Task: estimate the DFT (PBEsol) result for Ti2W (I4/mmm).
Answer: density of states within about 0.4 eV of the Fermi level 1.532 states/eV per atom

As measured, Bi2Se3 (Pnma) has a volume of 28.11 Å³/atom (diffraction).
Q: What does DFT (PBEsol) give for orthorhombic Bi2Se3 (Pnma)?
A: The volume is 27.4 Å³/atom.

Q: What does HSE06 hybrid DFT give for FeCr2Se4 (010) (C2/m) (7.2 Å thick film) (remark: doubtful)?
A: The electron affinity is 5.14 eV.

Task: estimate the HSE06 hybrid DFT result for a slab cut parallel to the (101) plane of Ta3WRu2 (~9 Å thick ({310} of the parent cubic lattice), outermost Ru replaced by Pt).
Answer: work function 4.67 eV

Task: estimate the r2SCAN+D3(BJ)-ATM result for hafnium incorporated on the titanium sublattice in TiSi3C4 (Amm2) (site fraction 1/6) (remark: doubtful: the cell isn't fully relaxed).
Answer: substitution energy 0.65 eV

Task: estimate the DFT (PBEsol) result for Na3SmBr6 (11-20) (R-3) (7.4 Å thick film) (remark: doubtful: the cells may differ in a second way, such as a distortion that only some of them made, so their differences needn't come from the stated change).
Answer: surface energy 0.16 J/m2

Q: What does r2SCAN+SOC give for Hf2Zr2PtAu3 (I4mm)?
A: The volume is 19.3 Å³/atom.

Task: estimate the r2SCAN meta-GGA result for BaAuSn (P63/mmc).
Answer: density of states within about 0.4 eV of the Fermi level 0.783 states/eV per atom

Experimentally, BaAg (Pnma) has a = 8.657, b = 4.982, c = 6.651 Å (diffraction, on the paper's own axes) and a density of 5.68 g/cm³ (FeB type, X-ray diffraction).
Task: estimate the r2SCAN meta-GGA result for BaAg (Pnma).
Answer: lattice constant a 8.738 Å, lattice constant b 4.971 Å, lattice constant c 6.640 Å, density 5.646 g/cm³, mean distance to the nearest neighbour 3.207 Å and shortest distance between two atoms 2.961 Å

Q: What does optB88-vdW give for ScPd5S (P4/mmm)?
A: The density of states within about 0.4 eV of the Fermi level is 0.431 states/eV per atom.

Q: What does r2SCAN+rVV10 give for Pt2Ni3Al5 (101) (P4/mmm) (8.7 Å thick film)?
A: The surface energy is 2.44 J/m2.

Q: What does DFT (PBEsol) give for Co2Cu3Al2 (R3m)?
A: The magnetic moment is 0.39 μB/atom.

Task: estimate the HSE03 result for Ni2Si (10-10) (P-62m) (22.1 Å thick film) (remark: doubtful: it includes the strain energy of another functional's geometry).
Answer: surface energy 2.24 J/m2

Task: estimate the HSE06 hybrid DFT result for Hf3Fe2In (101) (P4/mmm) (11.7 Å thick film) (remark: doubtful: it includes the strain energy of another functional's geometry).
Answer: surface energy 2.12 J/m2

Task: estimate the HSE06 hybrid DFT result for a neutral vacant oxygen site (site 1 of 4) in σ-Ni2P2O7 (44-atom cell, μ_i = μ_i(pure element)) (remark: not the ground state; doubtful: it includes the strain energy of another functional's geometry).
Answer: formation energy 3.89 eV

Task: estimate the rVV10 result for a 2D sheet of TaS5 (P21/m) (2L) (remark: doubtful).
Answer: work function 5.02 eV

Q: What does r2SCAN+rVV10 give for selenium incorporated on the phosphorus sublattice (site 2 of 5) in B6P5As (Cm) (site fraction 1/10) (remark: doubtful: it includes the strain energy of another functional's geometry)?
A: The substitution energy is 2.47 eV.

Task: estimate the r2SCAN meta-GGA result for Sn2Ag3AuIn2Bi2 (P3m1).
Answer: density 8.136 g/cm³, mean distance to the nearest neighbour 2.795 Å, lattice constant a 4.655 Å, lattice constant c 15.29 Å, mean distance from Au to its 5 nearest neighbours 2.752 Å and mean distance from Ag to its 5 nearest neighbours 2.809 Å

Task: estimate the HSE06 hybrid DFT result for arsenic incorporated on the sulfur sublattice (site 1 of 3) in ordered GeS0.5Se0.5 (P3m1) (site fraction 1/12) (remark: doubtful: it includes the strain energy of another functional's geometry).
Answer: substitution energy 0.61 eV

Q: What does r2SCAN meta-GGA give for a neutral carbon interstitial in VTiCN (R3m) (simulation box of 32 atoms)?
A: The largest shift of a host atom is 0.551 Å.

Q: What does WC give for a neutral vacant indium site (site 4 of 5) in In5GaAs6 (P3m1) (simulation box of 36 atoms)?
A: The calculated gap between filled and empty levels is 0.000 eV.

Task: estimate the r2SCAN meta-GGA result for chromium incorporated on the titanium sublattice in half-Heusler TiPtGe (site fraction 1/8).
Answer: lattice constant a 5.945 Å, mean distance from the doped site to its 4 nearest neighbours 2.562 Å and change in volume per atom -0.216 %

Task: estimate the PET-OMat-S (machine-learned potential) result for copper incorporated on the nickel sublattice in Mg2Ni3As (R-3m) (site fraction 1/12).
Answer: substitution energy 0.46 eV

Q: What does r2SCAN+D4 give for ordered In0.25Ga0.25Al0.5N (Pm)?
A: The calculated widest gap near the Fermi level is 2.169 eV and the calculated gap between filled and empty levels is 2.169 eV.